First-principles data

HSEsol gives In2SbBi in #122 a computed E_gap of 0.0 eV.
AM05 gives NbTiN2 in #26 a computed E_gap of 0.0 eV.
HSE06 hybrid DFT predicts that Ca2Mg3Pd2 in #12 has a computed E_gap of 0.0 eV.
MN15-L predicts that Mg2V2O7 in P-1 has a computed E_gap of 3.6 eV.
HSE06 hybrid DFT predicts that hexagonal antiperovskite Ba3NSb in P63/mmc has a computed E_gap of 1.5 eV.
DD-RSH-CAM+SOC predicts that Sr2OTe in P4/nmm has a computed E_gap of 3.2 eV.
CAM-B3LYP predicts that ferroelectric orthorhombic HfO2 (+1% uniaxial strain along [100], other dimensions held) has a computed E_gap of 9.3 eV. Measurements on unstrained HfO2 (phase not stated) find a band gap of 5.78 eV.
HSE03 gives Pd2AgZn in #123 a computed E_gap of 0.0 eV.
HSE06 hybrid DFT predicts that AcScF6 in R-3m (at 8 GPa) has a computed E_gap of 9.1 eV.
vdW-DF3-opt1 gives LaCaCu2Ga2 in P-3m1 (on the lattice of SrCaCu2Ga2) a computed E_gap of 0.0 eV.
CAM-B3LYP gives CsAgPbF6 in P312 a computed E_gap of 6.2 eV.
HISS predicts that Ga3AlSeTe5 in #8 has a computed E_gap of 1.5 eV.
sX-LDA predicts that Sr2MnO2Cl2 in I4/mmm has a computed E_gap of 2.0 eV.
HSE06 hybrid DFT predicts that Pd3In in #71 has a computed E_gap of 0.0 eV.
rVV10 gives ZrS2 in #166 a computed E_gap of 0.9 eV. In the lab, ZrS2 (P-3m1) shows a band gap of 1.68 eV (n-type).
WC gives Na2AlGaTe4 in #121 a computed E_gap of 0.6 eV.
r²SCAN+SOC gives InB3Sb4 in #160 (at 10 GPa) a computed E_gap of 0.0 eV.
SCAN predicts that Ta2NbSb in P42/mmc has a computed E_gap of 0.0 eV.
HSE06 hybrid DFT predicts that Cs4AuHCl2 in #10 has a computed E_gap of 3.3 eV.
PBE0 gives TeBiBr in #156 a computed E_gap of 2.4 eV. Experiment gives it a band gap of 0.6 eV (polar trigonal layered, optical spectroscopy).
r²SCAN+D3(BJ) predicts that SnPt3S8 in #12 has a computed E_gap of 1.0 eV.
HSE06 hybrid DFT predicts that EuCo2Ge2 in #139 has a computed E_gap of 0.0 eV.
HSE06 hybrid DFT gives BaGa2Po4 in #97 a computed E_gap of 0.5 eV.
r²SCAN+D4 predicts that AuNO2F6 in #10 (at 2 GPa) has a computed E_gap of 2.3 eV.
DD-RSH-CAM predicts that KRuF6 in P312 has a computed E_gap of 9.3 eV.
SCAN+rVV10 gives Zr2O in #58 a computed E_gap of 0.0 eV.
HSE06 hybrid DFT gives LuBO3 in #59 a computed E_gap of 5.7 eV.
HSE03 predicts that HfZrNbTe6 in #156 (+0.8% biaxial strain in the (0001) plane) has a computed E_gap of 0.0 eV.
evGW0@r²SCAN predicts that Rb2La2SSe3 in #156 (on the lattice of Cs2La2SSe3) has a computed E_gap of 3.7 eV.
r²SCAN+D4 predicts that CdSiN2 in #122 (+2.4% biaxial strain in the (001) plane) has a computed E_gap of 2.1 eV.
r2SCAN meta-GGA gives Rb2CaCd2O4 in #12 a computed E_gap of 1.6 eV.
r²SCAN+rVV10 predicts that Ti3Rh2NiGaAl2 in #38 has a computed E_gap of 0.0 eV.